ordered Mg0.5Zn0.5Se (space group R-3m, rhombohedral), under biaxial strain of -1.2% in the (10-10) plane by HSE06 => calculated band gap 1.2 eV
ZnLiLa2Si2 (space group P-6m2, hexagonal), same cell size and shape as La2CuZnSi2 by OFR2 => calculated band gap 0.0 eV
strontium orthogermanate (space group I4/mmm, tetragonal), under biaxial strain of +1% in the (001) plane by r2SCAN => frequency of the lowest Γ-point optical mode (negative values denote imaginary frequencies) 127.8 1/cm, mean phonon thermal conductivity κph at a temperature of 300 K 8.691 W m⁻¹ K⁻¹, phonon thermal conductivity perpendicular to the c-axis at 300 K 8.925 W m⁻¹ K⁻¹, c-axis component of the lattice thermal conductivity tensor at 300 K 8.223 W m⁻¹ K⁻¹, κl,avg (300 K, no isotope scattering) 8.735 W m⁻¹ K⁻¹
VMnGa (space group I4mm), -1.5% uniaxial strain along [001] by r2SCAN => cell parameter a 2.980 angstrom, unit-cell edge length c 8.392 angstrom, crystallographic density Dx 7.825 g/cm3, mean NN distance 2.460 angstrom, shortest bond length from Ga to its first coordination sphere 2.575 angstrom, first-shell Ga bond distance (max.) 2.980 angstrom
CdHg4S4Se (space group R3m) by HSE06 => calculated band gap 0.5 eV
HfAl2ZnN4 (space group I-42m, tetragonal) by r2SCAN+SOC => formation energy per atom -1.3 eV per atom
ordered GaP0.8As0.2 (space group I-4m2, tetragonal) by GFN1-xTB (tight binding) => elastic stiffness coefficient c44 47.42 GPa, Poisson's ratio (Voigt–Reuss–Hill average) 0.263, theoretical Vickers hardness (Hv, empirical model) 5.653 GPa, aggregate compressional wave velocity VP 5.403 km/s, S-wave velocity of the polycrystalline material 3.062 km/s, Debye temperature (elastic) 357.7 K
AuCu (space group Pm-3m) by MACE-MPA-0 (machine-learned potential) => formation energy per atom 0.0 eV per atom [lab value: AuCu (P4/mmm): formation enthalpy = -18 kJ/mol]